DFT results

| formula | space group | system | method | remark | result | observed |
|---|---|---|---|---|---|---|
| Ba₃Zr₂NbO₉ | P4/mmm | - | DFT (PBEsol) | - | formation energy per atom -3.3 eV per atom | - |
| MgCdHg₃S₅ | Imm2 | - | DFT-LDA | - | formation energy per atom -0.7 eV per atom | - |
| RbMg₂AsSe | I4̄m2 | - | MACE-MPA-0 (machine-learned potential) | - | bulk modulus B0 31 GPa | - |
| SnGeSi₂O₈ | P3 | at 6 GPa | DFT (PBE) | - | CBM effective mass 0.50 mₑ | - |
| platinum diselenide | - | two-dimensional structure, on the lattice of ZrSe2 | CHGNet 0.3.0 (machine-learned potential) | without LO-TO splitting | top zone-centre optical mode 149 cm⁻¹ | - |
| Ni₃Ag | Cmmm | - | EAM (force field) | - | minimum optical phonon frequency ω_min at the Γ point (imaginary modes negative) 55.47 cm⁻¹ | - |
| LiAuClI | Pmm2 | - | PBEsol+D3 | - | CBM effective mass 0.25 mₑ | - |
| MnFe₂Pt₄Pd₅ | Pmmm | on the lattice of MnFe2Pt4Ni5 | DFT-LDA | - | average DOS within approximately ±0.4 eV of the Fermi level 0.996 states/eV per atom; spin polarization near the Fermi level -17.56 %; largest local magnetic moment (spin contribution) 3.328 μ_B | - |
| monoclinic tungsten trioxide | P2₁/c | +1% biaxial strain in the (001) plane | DFT (PBEsol) | doubtful | orientationally averaged effective hole mass (harmonic average) 1.738 mₑ | - |
| W₃NbS₄Te₄ | Pm | -2.4% biaxial strain in the (010) plane | r²SCAN+D3(BJ) | - | cell volume per atom 22 A^3/atom | - |
| CuPbVF₇ | C2 | - | PBE+U | - | a 10.87 Å; b-axis length 10.20 Å; cell length c 5.722 Å; conventional unit-cell parameter β 118.5 ° | - |
| HgCd₄S₅ | R3m | - | Stillinger-Weber (force field) | - | minimum optical phonon frequency ω_min at the Γ point (imaginary modes negative) 44.42 cm⁻¹ | - |
| LiI | P63/mmc | - | GW (G0W0@PBE) | - | computed Eg (direct) 5.915 eV | LiI (rock salt, Fm-3m): band gap 6.1 eV (mostly low-temperature values) |
| titanium dioxide | P3₁21 | - | DFT (PBEsol) | - | formation energy per atom -3.0 eV per atom | TiO2 (phase not stated): formation enthalpy -944.7 kJ/mol, or -3.264 eV/atom (298 K) |
| beta-Si3N4 | P63/m | +1.5% biaxial strain in the (11-20) plane | DFT (PBEsol) | - | cell volume per atom 11 A^3/atom | unstrained Si3N4 (P63/m): volume 10.42 Å³/atom (diffraction) |
| face-centered cubic platinum | - | - | DFT (PBE) | - | mass per unit volume 20.75 g cm⁻³; nearest-neighbor distance averaged over all atoms 2.806 Å; a 3.968 Å; mean bond length between the Pt site and its 12 nearest neighbours 2.806 Å | density 21.45 g/cm³ (native platinum), a = 3.92 Å (fcc) |
| Pb₃HfTi₂O₉ | P3̄m1 | -2% biaxial strain in the (10-10) plane | DFT (PBE) | - | cell volume per atom 13 A^3/atom | - |
| MoReTe₄ | P6̄m2 | at 4 GPa | DFT-LDA | - | average DOS within approximately ±0.2 eV of the Fermi level 0.622 states/eV per atom | - |
| SbTe₄ | P4/mcc | -2.25% biaxial strain in the (001) plane, other dimensions held | revPBE | - | computed energy gap 0.0 eV | - |
| Li₂Ni₃NbO₈ | P6₃mc | -1.5% biaxial strain in the (0001) plane | SevenNet-l3i5 (machine-learned potential) | - | cell volume per atom 10 A^3/atom | - |
| W₂GeSi₃ | Cm | - | r2SCAN meta-GGA | - | cell volume per atom 14 A^3/atom | - |
| Pb₂HfZrO₆ | Fm3̄m | - | DFT (PBEsol) | - | CBM effective mass 0.26 mₑ | - |
| Sc₂TiFeO₆ | Amm2 | - | MACE-MPA-0 (machine-learned potential) | without LO-TO splitting | top zone-centre optical mode 735 cm⁻¹ | - |
| AgCu2Sn | Pm | +2.4% uniaxial strain along [001] | r2SCAN meta-GGA | - | average DOS within approximately ±0.2 eV of the Fermi level 0.226 states/eV per atom; uniaxial stress (tension positive) 1.181 GPa | - |